Li2Ni3(P2O7)2 (P21/c): calculated and measured properties

Volume: calculated: r2SCAN+U 10.68 Å³/atom | experiment: 10.59 Å³/atom (298 K, diffraction)